{"compound": "hexagonal La2O3", "space_group": "P-3m1", "system": "carriers: both", "method": "a thermal average over PBEsol's bands (fitted to HSE06's)", "conduction-band conductivity mass m*σ based on HSE06 band energies [m_e]": 1.267}
{"compound": "monoclinic NaO2H", "space_group": "Cm", "method": "hybrid DFT (HSE06)", "calculated lowest direct bandgap [eV]": 5.10, "mass density [g/cm³]": 2.34, "energy relative to competing phases [meV atom⁻¹]": 179}
{"compound": "orthorhombic HgInGaSe2", "space_group": "Pmn21", "method": "r2SCAN+rVV10", "volume per atom [Å³/atom]": 28.2}
{"compound": "cubic NaSn", "space_group": "I213", "method": "DFT (r2SCAN)", "mass density [g/cm³]": 4.47, "energy relative to competing phases [meV atom⁻¹]": 21, "E_coh [eV per atom]": 2.41}
{"compound": "hexagonal NaCaAs", "space_group": "P-62m", "method": "DFT (r2SCAN)", "volume per atom [Å³/atom]": 24.2}
{"compound": "tetragonal Rb2GaBrF4", "space_group": "P4/mmm", "method": "DD-r2SCANH with spin-orbit coupling", "calculated Eg [eV]": 6.20}
{"compound": "orthorhombic NbPd2", "space_group": "Immm", "method": "r2SCAN+rVV10", "photon-energy span of the hyperbolic band [eV]": 0.00, "C* value in CIELAB colour space": 2, "lightness index L*": 78, "a* (redness/greenness)": 2, "CIELAB yellow-blue coordinate b*": 0.00, "lowest principal plasma energy [eV]": 4.50}
{"compound": "β-LiAsSe2", "method": "r2SCAN+rVV10", "mass density [g/cm³]": 4.53, "energy relative to competing phases [meV atom⁻¹]": -22, "E_coh [eV per atom]": 3.16}
{"compound": "hexagonal Li2Ca3AgPb3", "space_group": "P-6m2", "method": "r2SCAN, harmonic", "lowest zone-centre optical mode frequency calculated with r2SCAN (negative if imaginary) [cm^-1]": 44, "highest Γ-point phonon frequency without LO-TO splitting (r2SCAN) [cm^-1]": 342, "minimum r2SCAN phonon frequency at cell-doubling zone-boundary points (negative if imaginary) [cm^-1]": -35, "most negative vibrational frequency with the r2SCAN meta-GGA (0 if all frequencies are real) [cm^-1]": -35, "phonon cutoff frequency from r2SCAN [cm^-1]": 355}
{"compound": "orthorhombic Cu2GeS3", "space_group": "Cmc21", "method": "hybrid DFT (HSE06)", "net magnetization [μB/atom]": 0.00}
{"compound": "tetragonal Ca2CoH4", "space_group": "I4/mmm", "method": "DFT (r2SCAN)", "largest atomic magnetic moment [Bohr magnetons]": 1.19, "saturation magnetisation μ_0M_s [T]": 0.00, "magnitude of the spin polarization at the Fermi level [%]": 0.0, "energy advantage of parallel spin alignment over the best alternative arrangement [meV per magnetic atom]": -159.9}
{"compound": "orthorhombic HfPtGe", "space_group": "Pnma", "method": "DFT (r2SCAN)", "photon-energy span of the hyperbolic band [eV]": 0.00, "C* value in CIELAB colour space": 4, "lightness index L*": 77, "a* (redness/greenness)": 1, "CIELAB yellow-blue coordinate b*": 4, "α_sol (flat surface) [%]": 48}
{"compound": "cubic antiperovskite La3AlN", "method": "anisotropic Eliashberg theory in r2SCAN", "Tc within anisotropic Migdal-Eliashberg theory at the r2SCAN level [K]": 0.2}
{"compound": "Cs2AgBiCl6 double perovskite", "space_group": "Fm-3m", "method": "r2SCAN+rVV10", "volume per atom [Å³/atom]": 30.8, "expt.": "volume = 31.43 Å³/atom (293 K, diffraction)"}
{"compound": "trigonal In3AsTe2Br2", "space_group": "P3m1", "method": "r2SCAN+rVV10", "remark": "or more", "largest principal effective mass of holes [m_e]": 50}
{"compound": "monoclinic ZnAl2GeN4", "space_group": "Pc", "method": "r2SCAN+rVV10", "volume per atom [Å³/atom]": 10.8}
{"compound": "orthorhombic Rb2HfAs2", "space_group": "Ibam", "method": "r2SCAN+rVV10", "mass density [g/cm³]": 4.65, "energy relative to competing phases [meV atom⁻¹]": -3, "E_coh [eV per atom]": 3.72}
{"compound": "Sc3Sb", "space_group": "Pm-3m", "method": "DFT (PBEsol)", "largest atomic magnetic moment [Bohr magnetons]": 0.40, "saturation magnetisation μ_0M_s [T]": 0.22, "magnitude of the spin polarization at the Fermi level [%]": 3, "energy advantage of parallel spin alignment over the best alternative arrangement [meV per magnetic atom]": 11}
{"compound": "orthorhombic TaNbB4", "space_group": "Pmmm", "method": "DFT (r2SCAN)", "volume per atom [Å³/atom]": 9.2}
{"compound": "rhombohedral CuSe2", "space_group": "R-3m", "method": "DFT (r2SCAN)", "net magnetization [μB/atom]": 0.00}
{"compound": "rhombohedral Ca2HfP2Br2", "space_group": "R-3m", "method": "r2SCAN+rVV10, without spin-orbit coupling, averaged at 300 K", "average hole effective mass [m_e]": 0.29}
{"compound": "Rh3Te4", "space_group": "Cmce", "method": "r2SCAN+rVV10", "mass density [g/cm³]": 8.80, "energy relative to competing phases [meV atom⁻¹]": 78, "E_coh [eV per atom]": 4.29, "electronic density of states at the Fermi level N(EF) [per eV per atom]": 0.80}
{"compound": "fluorite ThO2", "method": "DFT (r2SCAN)", "high-frequency dielectric constant ε∞ (r2SCAN)": 4.51, "expt.": "electronic permittivity = 4.7 (295 K, infrared ellipsometry)"}
{"compound": "orthorhombic LiNi2Ga3", "space_group": "Immm", "method": "PBEsol, Reuss's bound at 300 K", "PBEsol-calculated K_Reuss at room temperature [GPa]": 111.7}